Computed values

We ran HSE06 hybrid DFT on cubic Y2O3 (Ia-3) and found that its computed E_g is 5.69 eV. Experiment gives Y2O3 (Ia-3) a band gap of 5.5 eV (bixbyite). When inverse spinel magnesium gallium oxide (Imma, No. 74) is calculated with r2SCAN+U, the a-axis lattice thermal conductivity κ_lat at room temperature (r2SCAN+U, phonon BTE) is 31.63 W/mK, the lattice thermal conductivity along the b axis at room temperature (BTE, r2SCAN+U) is 28.88 W/mK, the κ_ph ∥ c (300 K, BTE, r2SCAN with Hubbard U) is 28.56 W/mK, the r2SCAN+U Boltzmann-transport lattice thermal conductivity κ_l along the highest-κ direction at room temperature is 31.63 W/mK, the thermal-conductivity-weighted median phonon mean free path Λ_50 at room temperature (Boltzmann transport, r2SCAN with Hubbard U) is 201.2 nm and the average lattice thermal conductivity of the isotopically pure crystal at room temperature (BTE, r2SCAN+U) is 30.15 W/mK. Experimentally, MgGa2O4 (spinel, Fd-3m) has a thermal conductivity of 16.26 W/(m K) (single crystal, 298 K). When Ta3GeC (Cmcm, No. 63) is calculated with the Boltzmann equation for a metal (on r2SCAN's electron-phonon coupling, with PBEsol's spin-orbit correction), the electron mean free path λ at room temperature (r2SCAN, with any SOC correction) is 4.4 nm, the r2SCAN electron-phonon resistivity at room temperature, SOC-corrected where applicable is 50.87 μΩ-cm, the electrical resistivity of a square nanowire 8 nm wide at room temperature (r2SCAN, with any SOC correction) is 42.5 μΩ-cm, the electron Drude lifetime τ_D at room temperature from r2SCAN, with spin–orbit correction if any is 8.7 fs, the ratio of the resistivity along the least conductive direction to that along the most conductive is 2.89 and the lowest principal resistivity ρ_min at room temperature (phonon scattering only) is 30.84 μΩ-cm. We ran r2SCAN+rVV10 on the (1 0 1) face of SiSe2 (silicon(IV) selenide) (I-42d, No. 122) and found that its specific surface energy is 0.72 J/m2. When La2InTe (R-3m, No. 166) is calculated with r2SCAN meta-GGA, the modulus of rigidity (G) is 22 GPa and the Young's modulus of elasticity is 56 GPa. We ran r2SCAN+rVV10 on the (0001) surface of La3MgBi5 (P63/mcm) and found that its WF is 3.94 eV. We ran r2SCAN+rVV10 on ZnInAlTe4 (P2/m, No. 10) and found that its bulk modulus B is 31 GPa. We ran r2SCAN meta-GGA on SrZn2N2 (P-3m1, No. 164) and found that its modulus of rigidity (G) is 83 GPa and its Young's modulus of elasticity is 203 GPa. When Hf3AlC4 (Pm-3m, No. 221) is calculated with r2SCAN meta-GGA, the bulk modulus B is 226 GPa. We ran r2SCAN meta-GGA on CaAuP (P6_3/mmc, No. 194) and found that its bulk modulus B is 78 GPa. When ABW-type RbAlSiO4 is calculated with HSE06, on the structure from r2SCAN, the HSE06 electronic dielectric constant is 2.34. We ran r2SCAN, for the best-conducting or the mean polarisation on PuIn (P4/mmm, No. 123) (remark: above a zero of ε1 at 0.33 eV that is too damped to count) and found that its energy of the first plasmon for the polarisation of highest conductivity or averaged over polarisations is 12.36 eV. When AgCoF5 (C2/c, No. 15) is calculated with r2SCAN+U, the bulk modulus B is 34 GPa. When Sn5Te6 (R-3m, No. 166) is calculated with r2SCAN+rVV10, the computed E_g is 0.00 eV. We ran r2SCAN+rVV10 on Zn3In2Te6 (C2, No. 5) and found that its formation energy from the elements is -0.48 eV atom⁻¹. We ran r2SCAN meta-GGA on Sc7Rh2Se2 (Imm2, No. 44) and found that its modulus of rigidity (G) is 41 GPa and its Young's modulus of elasticity is 106 GPa.